Simulation summary

orthorhombic BiCdSe2Br in Pnma, no. 62 by r²SCAN+rVV10 -> formation energy per atom -0.69 eV/atom
In8Rh(PF6)7F6 in P1 by r2SCAN -> formation energy per atom -2.53 eV/atom
Heusler Co2HfAl by r2SCAN -> formation energy per atom -0.55 eV/atom
monoclinic Fe3ZnB2 (iron zinc boride) in C2/m, no. 12 by r2SCAN -> formation energy per atom -0.17 eV/atom
tetragonal SrInP (strontium indium phosphide) in P4/nmm, no. 129 by rev-vdW-DF2 -> formation energy per atom -0.77 eV/atom
cubic magnesium telluride in F-43m, no. 216 by r2SCAN -> formation energy per atom -1.06 eV/atom; vs experimental value: MgTe (phase not stated): formation enthalpy -209.3 kJ/mol (298.15 K)
pyrochlore Bi2Sn2O7 in Fd-3m by HSE06+D3 -> formation energy per atom -1.52 eV/atom
trigonal intermetallic NiCu2 in P-3m1, no. 164 by PBEsol -> formation energy per atom 0.00 eV/atom
Bi2Ga4S9 in P21/m by HSE06+D3 -> formation energy per atom -0.63 eV/atom
orthorhombic intermetallic Sc3MgPt2 in Pmc2_1, no. 26 by r2SCAN -> formation energy per atom -0.98 eV/atom
ScSe2Br in P21/m by vdW-DF-cx -> formation energy per atom -1.24 eV/atom
G-phase Sc6Co16Si7 by r2SCAN -> formation energy per atom -0.54 eV/atom
orthorhombic SrLuCuS3 (strontium lutetium copper sulfide) in Cmcm, no. 63 by r²SCAN+rVV10 -> formation energy per atom -1.95 eV/atom
TlGaTe2 in I4/mcm by r2SCAN -> formation energy per atom -0.46 eV/atom
trigonal Sc5ZrN4 (scandium zirconium nitride) in P-3m1, no. 164 by r2SCAN -> formation energy per atom -1.72 eV/atom
rhombohedral MnSc16Ge15O56 in R-3m, no. 166 by r2SCAN -> formation energy per atom -2.78 eV/atom
trigonal CaTiTeO6 in P312, no. 149 by r²SCANh -> formation energy per atom -2.45 eV/atom
monoclinic zirconium titanate in P2/c, no. 13, treated as non-magnetic by r²SCAN+rVV10 -> formation energy per atom -3.61 eV/atom; vs experimental value: ZrTiO4 (alloy, Pbcn): formation enthalpy -3.496 eV/atom (298.15 K, oxide-melt solution calorimetry)
tetragonal AgCuIn2Te4 (silver copper indium telluride) in I-4, no. 82 by HSE06+D3 -> formation energy per atom -0.31 eV/atom
sarcopside-type nickel phosphate by r²SCAN+U+rVV10 -> formation energy per atom -1.98 eV/atom
trigonal Bi3Te2S in P-3m1, no. 164 by r²SCAN+rVV10 -> formation energy per atom -0.23 eV/atom
GdVO3 in Pnma by r2SCAN -> formation energy per atom -3.25 eV/atom
scheelite-type erbium orthovanadate by r²SCAN+rVV10 -> formation energy per atom -3.35 eV/atom
tetragonal ThCu2Ge2 (thorium copper germanide) in I4/mmm, no. 139 by r2SCAN -> formation energy per atom -0.52 eV/atom
Ba4HfO6 in R-3c by r²SCAN+rVV10 -> formation energy per atom -3.19 eV/atom
trigonal BaMg5Sb4 (barium magnesium antimonide) in P-3m1, no. 164 by r²SCAN+rVV10 -> formation energy per atom -0.71 eV/atom
AlTaO3 in C2/m by HSE06 -> formation energy per atom -2.22 eV/atom
orthorhombic intermetallic Ti5Rh6Al in Immm, no. 71 by LDA -> formation energy per atom -0.84 eV/atom
Sc6Se5 in C2/m by r2SCAN -> formation energy per atom -1.61 eV/atom
trigonal Ta3TeI6Br in P3m1, no. 156 by HSE06+D3 -> formation energy per atom -0.57 eV/atom
monoclinic Rb2Ba3I8 (rubidium barium iodide) in C2/m, no. 12 by r²SCAN+rVV10 -> formation energy per atom -1.89 eV/atom
anti-ThCr2Si2-type Gd2BiO2 by r²SCAN+rVV10 -> formation energy per atom -2.91 eV/atom